Computed values

According to GGA-PBE, NbCu [P4/mmm] (remark: without LO-TO splitting) has a highest-frequency Γ mode without LO–TO splitting of 227 cm-1. According to PET-OMAD-S (machine-learned potential), Cs2HfI6 [Fm-3m] (+2% biaxial strain in the (110) plane) (remark: without LO-TO splitting) has a highest-frequency Γ mode without LO–TO splitting of 151 cm-1. At the PET-OMat-S+D3(BJ) (machine-learned potential) level, HfZrSe4 [C2/m] (+1.5% biaxial strain in the (100) plane, other dimensions held) (remark: without LO-TO splitting) shows a highest-frequency Γ mode without LO–TO splitting of 235 cm-1. According to PET-OMat-S (machine-learned potential), Ge3C [R3m] (remark: without LO-TO splitting) has a highest-frequency Γ mode without LO–TO splitting of 594 cm-1. At the GGA-PBEsol level, α′-CoFe (remark: without LO-TO splitting) shows a highest-frequency Γ mode without LO–TO splitting of 249 cm-1. According to GGA-PBEsol, Ti12In2TlSn [P-6m2] (remark: without LO-TO splitting) has a highest-frequency Γ mode without LO–TO splitting of 269 cm-1. According to PET-OMat-S+D3(BJ) (machine-learned potential), Ba3SSe2 [P-6m2] (remark: without LO-TO splitting) has a highest-frequency Γ mode without LO–TO splitting of 238 cm-1. According to MACE-MPA-0 (machine-learned potential), RbHg2AsSe [I-4m2] (remark: without LO-TO splitting) has a highest-frequency Γ mode without LO–TO splitting of 163 cm-1. At the PET-OMat-S (machine-learned potential) level, InGaN2 [Cm] (remark: without LO-TO splitting) shows a highest-frequency Γ mode without LO–TO splitting of 639 cm-1. At the MACE-MPA-0 (machine-learned potential) level, TiWRuAl2 [I4mm] (remark: without LO-TO splitting) shows a highest-frequency Γ mode without LO–TO splitting of 330 cm-1. Experimentally, unstrained SrO (Fm-3m) has a highest zone-centre phonon of 227 cm⁻¹ (infrared dielectric response). According to GGA-PBEsol, SrO [P63/mmc] (on the lattice of BaO) (remark: without LO-TO splitting) has a highest-frequency Γ mode without LO–TO splitting of 378 cm-1. According to MACE-MPA-0 (machine-learned potential), Pd3Ag3Sn2 [Pmm2] (remark: without LO-TO splitting) has a highest-frequency Γ mode without LO–TO splitting of 157 cm-1. At the GGA-PBE level, B3N2P [Imm2] (+4.5% shear strain between [001] and [100]) (remark: without LO-TO splitting) shows a highest-frequency Γ mode without LO–TO splitting of 988 cm-1. At the r2SCAN meta-GGA level, CsCl-type MgPd [Pm-3m] (remark: without LO-TO splitting) shows a highest-frequency Γ mode without LO–TO splitting of 243 cm-1. At the Stillinger-Weber (force field) level, Hg2STe [P3m1] (+2% uniaxial strain along [0001]) (remark: without LO-TO splitting) shows a highest-frequency Γ mode without LO–TO splitting of 328 cm-1. As measured, unstrained TiO2 (anatase, I41/amd) has a highest zone-centre phonon of 639 cm⁻¹ (powder, Raman). At the PET-OMAD-S (machine-learned potential) level, anatase TiO2 [I41/amd] (-1% uniaxial strain along [001]) (remark: without LO-TO splitting) shows a highest-frequency Γ mode without LO–TO splitting of 608 cm-1. At the GGA-PBEsol level, a sheet of NbSe2 (remark: without LO-TO splitting) shows a highest-frequency Γ mode without LO–TO splitting of 292 cm-1. At the PET-OMat-S (machine-learned potential) level, LaVO2S [P4/mmm] (remark: not the ground state; without LO-TO splitting) shows a highest-frequency Γ mode without LO–TO splitting of 470 cm-1. At the PET-OMat-S (machine-learned potential) level, ZnSnN2 [P3m1] (remark: without LO-TO splitting) shows a highest-frequency Γ mode without LO–TO splitting of 593 cm-1. At the r2SCAN meta-GGA level, CaGa2 [P63/mmc] (+2% biaxial strain in the (0001) plane) (remark: without LO-TO splitting) shows a highest-frequency Γ mode without LO–TO splitting of 237 cm-1. According to PET-MAD-S 1.6 (machine-learned potential), a two-dimensional crystal of HfZrO4 (+1% uniaxial strain in its plane, at right angles to a shortest lattice vector) (remark: without LO-TO splitting) has a highest-frequency Γ mode without LO–TO splitting of 650 cm-1. At the GGA-PBEsol level, Y2InN3 [P-3m1] (remark: without LO-TO splitting) shows a highest-frequency Γ mode without LO–TO splitting of 561 cm-1. At the SevenNet-l3i5 (machine-learned potential) level, SrAl2ZrO6 [R32] (remark: without LO-TO splitting) shows a highest-frequency Γ mode without LO–TO splitting of 751 cm-1. At the SevenNet-l3i5+D3(BJ) (machine-learned potential) level, Mg2PI [R3m] (remark: without LO-TO splitting) shows a highest-frequency Γ mode without LO–TO splitting of 438 cm-1.